In the lab, Bi (R-3m) shows a shear modulus of 12 GPa (cast), a Young's modulus of 32 GPa (in tension), a Poisson's ratio of 0.33 (isotropic), a C11 of 63.4 GPa (α-As type), a C12 of 24.5 GPa (α-As type) and a C13 of 24.5 GPa (single crystal, 300 K). At the r2SCAN+D3 level, rhombohedral elemental bismuth shows an isotropic shear modulus of 16.8 GPa, an isotropic modulus of elasticity E of 43.3 GPa, a Poisson's ratio (polycrystalline average) of 0.286, a c11 of 79.6 GPa, a c12 of 24.9 GPa and a c13 of 23.0 GPa.